{"compound": "SiO2", "space_group": "Cc", "system": "(010) surface, 8.7 Å film", "method": "HSE06@PBE", "calculated band gap [eV]": 3.66, "measured": "bulk SiO2 (α-quartz, P3121): band gap 8.9 eV"}
{"compound": "(100) lanthanum copper oxysulfide surface", "space_group": "No. 129", "system": "8.0 Å thick film", "method": "PBEsol+U+D3", "calculated band gap [eV]": 1.99, "measured": "bulk LaCuOS (tetragonal, P4/nmm): optical gap 3.14 eV (direct)"}
{"compound": "(110) zincblende mercury(II) selenide surface", "space_group": "No. 216", "system": "11.1 Å thick film", "method": "HSE06+D3(BJ)", "calculated band gap [eV]": 0.95, "measured": "bulk HgSe (F-43m): band gap 0.0 eV (zero-gap material)"}
{"compound": "Mg2ZnHgSeTe3", "space_group": "Aem2", "method": "mBJ", "calculated band gap [eV]": 1.69}
{"compound": "(010) LiSbSr surface", "space_group": "No. 62", "system": "9.5 Å thick film", "method": "LDA", "calculated band gap [eV]": 1.02}
{"compound": "(010) Al3Ga2NP4 surface", "space_group": "No. 8", "system": "7.4 Å thick film", "method": "GGA-PBE", "calculated band gap [eV]": 1.50}
{"compound": "(110) half-Heusler AuSnY surface", "system": "4.7 Å thick film", "method": "HSE06@PBE", "calculated band gap [eV]": 0.63}
{"compound": "FeNi", "system": "thin film exposing the (110) face, approx. thickness: 9 Å, orientation: {100} (parent cubic basis), substitution: Mn for outermost Fe", "method": "LDA", "calculated band gap [eV]": 0.00}
{"compound": "AlAs2B", "space_group": "No. 156", "method": "WC", "calculated band gap [eV]": 0.17}
{"compound": "(010) AsCeRh surface", "space_group": "No. 62", "system": "4.3 Å thick film", "method": "LDA", "calculated band gap [eV]": 0.20}
{"compound": "AsBrMo", "space_group": "No. 160", "system": "two-dimensional (2D) nanosheet, 2L", "method": "rev-vdW-DF2", "calculated band gap [eV]": 0.00}
{"compound": "(11-20) CdMgSSe surface", "space_group": "No. 156", "system": "6.3 Å thick film", "method": "GGA-PBEsol", "calculated band gap [eV]": 2.41}
{"compound": "(001) alpha-tellurium(IV) oxide surface", "system": "5.6 Å thick film", "method": "HSE06@PBE", "calculated band gap [eV]": 2.07, "measured": "bulk TeO2 (P41212): band gap 3.58 eV (powder, 295 K, diffuse reflectance)"}
{"compound": "(001) Al2Ga2O8Si surface", "space_group": "No. 12", "system": "22.4 Å thick film", "method": "PBE0", "calculated band gap [eV]": 4.21}
{"compound": "Ge4STe3", "space_group": "No. 6", "method": "HSE06@PBE", "calculated band gap [eV]": 0.59}
{"compound": "(10-10) AlCu2InO4 surface", "space_group": "No. 164", "system": "13.5 Å thick film", "method": "PBE+U+D3(BJ)", "calculated band gap [eV]": 0.52}